First-principles data

Li<sub>4</sub>I<sub>3</sub>Cl [Pm-3m] by PBEsol -> bulk modulus K 25 GPa
(100)-oriented BeCdSn<sub>2</sub>P<sub>4</sub> surface [I-4], t<sub>film</sub> = 5.7 Å by r2SCAN -> VBM depth below vacuum 4.8 eV
Hf<sub>5</sub>TiN<sub>6</sub> [P-3m1] by RPBE -> c<sub>33</sub> 405.7 GPa, c<sub>44</sub> 180.8 GPa, Poisson's ratio (Voigt–Reuss–Hill average) 0.244
Ge [Ia-3] by GFN1-xTB (tight binding) -> cell volume per atom 23 A^3/atom; vs measured: Ge (Fd-3m): volume 22.64 Å³/atom (298 K, diffraction)
Li2AgCd, (100) film, about 11 Å thick ({110} on the underlying cubic axes), with Mg for the outermost Ag by PBE (remark: doubtful) -> DOS within ~0.2 eV of E<sub>F</sub> 0.428 states/eV per atom
(11-20)-oriented GaInAsSb surface [P3m1], t<sub>film</sub> = 4.3 Å by PBE -> computed direct band gap 1.589 eV
(100)-oriented Ag<sub>2</sub>CuSn surface [Pmmn], t<sub>film</sub> = 7.1 Å by PET-MAD-S 1.6 (machine-learned potential) -> specific surface energy 0.8 J/m²
(100)-oriented FeB-type HfSi surface [Pnma], t<sub>film</sub> = 13.7 Å by rVV10 -> computed band gap 0.0 eV
TiNbRu2 [P4/mmm], (110) surface, 4.3 Å film by r2SCAN -> E<sub>vac</sub> − E<sub>F</sub> 4.3 eV
YAlN2 [R-3m], Zn substituting for Y, 1 in 7 by r2SCAN -> net spin magnetic moment per cell 0.926 μB, largest single-site spin moment (m<sub>max</sub>) 0.090 μB
antifluorite Rh<sub>2</sub>As, substitutional Sb impurity at the As site, doped with 25% antimony by PBEsol -> DOS within ~0.4 eV of E<sub>F</sub> 0.412 states/eV per atom
SrSnN2 [P4/nmm] by PBE -> lattice parameter a 4.017 Å, lattice parameter c 8.491 Å
Cu<sub>2</sub>BiSbS<sub>4</sub> [Pmn2<sub>1</sub>] by PBEsol -> lattice parameter a 3.821 Å, b-axis length 6.081 Å, lattice parameter c 14.16 Å
GaAl<sub>5</sub>N<sub>6</sub> [P3m1], neutral missing N atom (site 1 of 6), 48 atoms per supercell, pure elements as reference by PET-OMat-S (machine-learned potential) -> E<sub>form</sub> 4.4 eV
ZnCdIn<sub>4</sub>O<sub>8</sub> [F-43m] by PBE -> average electron effective mass 0.16 m_e
CoCuAl4 [I422] by PBE -> DOS within ~0.4 eV of E<sub>F</sub> 0.494 states/eV per atom